When monoclinic ordered PdNiSn$_{0.5}$Si$_{1.5}$ in #6 is calculated with PBEsol, the atomic volume is 14.7 Å³ per atom. When HfTiSe4 in Pc is calculated with HSE06, the calculated E$_g$ is 0.98 eV. When rhombohedral Co$_3$PtSi$_4$ in #146 is calculated with PET-OMat-S (machine-learned potential), the G$_{VRH}$ is 75.10 GPa, the Young's modulus (Voigt–Reuss–Hill average) is 200.9 GPa, the C$_{11}$ is 306.3 GPa, the C$_{12}$ is 154.4 GPa, the C$_{13}$ is 146.4 GPa and the C$_{33}$ is 348.2 GPa. When hexagonal CdS in #186 is calculated with PET-MAD-S 1.6 (machine-learned potential), the formation energy per atom is -0.83 eV/atom. In experiments on CdS (ZnS type), the formation enthalpy is -162 kJ/mol. We ran PBE+U on orthorhombic NaHg$_2$NiF$_7$ in #74 and found that its magnetic moment per atom is 0.00 μB per atom. We ran revTPSS on rhombohedral LaAgO$_2$ in #166 and found that its calculated E$_g$ is 2.90 eV. When tetragonal CaTiO$_3$ ((001) in-plane biaxial strain of +2.4%) is calculated with PBE, the atomic volume is 11.9 Å³ per atom. In experiments on unstrained CaTiO3 (I4/mcm), the volume is 11.76 Å³/atom (298 K, diffraction). We ran PBE+D4 on trigonal SiC in #156 ((10$\bar{1}$0) in-plane biaxial strain of +1.2%) and found that its calculated E$_g$ is 1.77 eV. In experiments on unstrained SiC (α (hexagonal), P63mc), the band gap is 2.9 eV. We ran PBE on tetragonal Ni$_5$Au$_3$ in #139 ((110) in-plane biaxial strain of -1%) and found that its D(E) averaged from about 0.2 eV below to about 0.2 eV above E$_F$ is 1.483 states/eV per atom, its spin polarisation near the Fermi level is -73.24 %, its largest local spin magnetic moment μ$_{spin}$ is 0.573 Bohr magnetons, its strain energy E$_s$ is 1.611 meV per atom and its average in-plane stress (σ$_{xx}$ + σ$_{yy}$)/2 (tensile > 0) is -1.969 GPa. When BaMnO3 in R3m (+3% biaxial strain in the (0001) plane) is calculated with r2SCAN, the magnetic moment per atom is 0.20 μB per atom. When VReS₃Te in P3m1 is calculated with PBE+D3(BJ), the D(E) averaged from about 0.2 eV below to about 0.2 eV above E$_F$ is 0.717 states/eV per atom, the spin polarisation near the Fermi level is -28.10 % and the largest local spin magnetic moment μ$_{spin}$ is 0.585 Bohr magnetons. We ran Stillinger-Weber (force field) on monoclinic HgZn$_5$S$_4$Se$_2$ in #8 and found that its G$_{VRH}$ is 31.18 GPa, its Young's modulus (Voigt–Reuss–Hill average) is 82.84 GPa, its Poisson's ratio (Hill) is 0.328, its v$_L$ (polycrystal) is 4.854 km/s, its speed of sound (shear waves, polycrystal) is 2.454 km/s and its Debye temperature (elastic) is 293.4 K.